Calculated properties

Experimentally, CuInS2 (I-42d) has a band gap of 1.56 eV (powder, optical transmission). Calculations on CuAu-ordered copper indium sulfide (space group P-4m2) with DFT-HSE06 yield a calculated energy gap of 1.16 eV. Calculations on TiAgF6 (space group P-1) with DFT-HSE06 yield a calculated energy gap of 2.61 eV. Calculations on tetragonal Li₂MgHgAs₂ (space group P-4m2) with PBEsol+D3(BJ) (remark: doubtful: the gap is so narrow that the bands may be crossed or inverted) yield a calculated energy gap of 0.04 eV. Calculations on tetragonal InAl₃P₂Sb₂ (space group P-4m2) with evGW0@PBEsol yield a calculated energy gap of 1.75 eV. Calculations on tetragonal Al₃Zn₂Sn (space group P4/mmm) with DFT-HSE06 yield a calculated energy gap of 0.00 eV. When CdSnO3 (R-3) is measured, the band gap is 3.07 eV (ilmenite). With DFT-r2SCAN, we obtain for ilmenite CdSnO3 (space group R-3) a calculated energy gap of 1.80 eV. Calculations on monoclinic Ba₂Ca₄SeS₅ (space group C2/m) with DFT-PBEsol yield a calculated energy gap of 1.99 eV. In the lab, GaS (3-layer polytype, R3m) shows a band gap of 2.53 eV (nanostructure, optical). With MVS, we obtain for rhombohedral gallium(II) sulfide (space group R3m) (ε_biax = +3% in the (0001) plane, all other strains zero) a calculated energy gap of 1.99 eV. Calculations on orthorhombic Al₃NPAs (space group Imm2) with r2SCAN0 yield a calculated energy gap of 2.15 eV. With DFT (LDA), we obtain for monoclinic Al₄N₂PSb (space group Pm) ([001] axis strained by +1.5%, remaining dimensions unchanged) a calculated energy gap of 0.00 eV. With r2SCAN+SOC, we obtain for triclinic LuMoO₄Br (space group P-1) (under uniaxial strain of -1.6% in the [001] direction) a calculated energy gap of 2.24 eV. Calculations on trigonal germanium nitride (space group P31c) (+3.6% (11-20) biaxial strain) with DFT (LDA) yield a calculated energy gap of 1.89 eV. With DD-RSH-CAM, we obtain for trigonal CaTc₂O₈ (space group P-3m1) a calculated energy gap of 6.65 eV. Experimentally, TeO3 (R-3c) has an optical gap of 3.1 eV (at an unstated temperature, by diffuse reflectance). With rMS-RPBEl, we obtain for β-tellurium trioxide a calculated energy gap of 1.40 eV. With DFT-HSE06, we obtain for monoclinic Au₂AgSn (space group Pm) (constrained to the Au₂InSn lattice) a calculated energy gap of 0.00 eV. With DFT-HSE06, we obtain for SnGe3O8 (space group P2/m) a calculated energy gap of 3.30 eV.